Computed values

rubidium silver gold selenide (RbAgAu2Se2) (space group C2/m, No. 12) was studied in DFT (r2SCAN), where its V/N equals 30.1 Å^3/atom. Within SevenNet-0 (machine-learned potential), the Nb-Ni-Ga compound NbNi4Ga (space group C2/m, No. 12) is found to have a VRH shear modulus G of 49.61 GPa, an E_Hill of 136.4 GPa, a ν_H of 0.375, an isotropic aggregate V_P of 5.293 km s⁻¹, an isotropic aggregate V_S of 2.370 km s⁻¹ and a θ_D from elastic constants of 343.4 K. the Zr-Mg compound Zr3Mg (space group Pmmm, No. 47) was studied in hybrid DFT (HSE06) (remark: without LO-TO splitting), where its maximum zone-center phonon frequency (no LO-TO splitting) equals 239 cm-1. As measured, Fe2CoGa (Fm-3m) has a volume of 11.99 Å³/atom (diffraction). inverse Heusler Fe2CoGa was studied in hybrid DFT (HSE06), where its V/N equals 12.7 Å^3/atom. Within DFT (r2SCAN), sodium gold fluoride (NaAuF6) (space group R-3m, No. 166) (at 1.5 GPa) (remark: doubtful: two programs disagree under PBEsol; without LO-TO splitting) is found to have a maximum zone-center phonon frequency (no LO-TO splitting) of 629 cm-1. When unstrained Si (Fd-3m) is measured, the volume is 20.02 Å³/atom (diffraction). Within DFT (LDA), hexagonal diamond Si (space group P6_3/mmc, No. 194) ((11-20) plane strained biaxially by -1%) is found to have a V/N of 19.5 Å^3/atom. Experiment gives unstrained HfSi2 (Cmcm) a band gap of 0 eV (metallic, no gap). Within r2SCAN+SOC, hafnium silicide (HfSi2) (space group Cmcm, No. 63) (in the NbSi2 lattice) is found to have a computed VBM–CBM gap of 0.00 eV. lutetium silver oxide (LuAgO) (space group P4/nmm, No. 129) was studied in AM05, where its DOS within ~0.2 eV of E_F equals 0.175 states/eV per atom.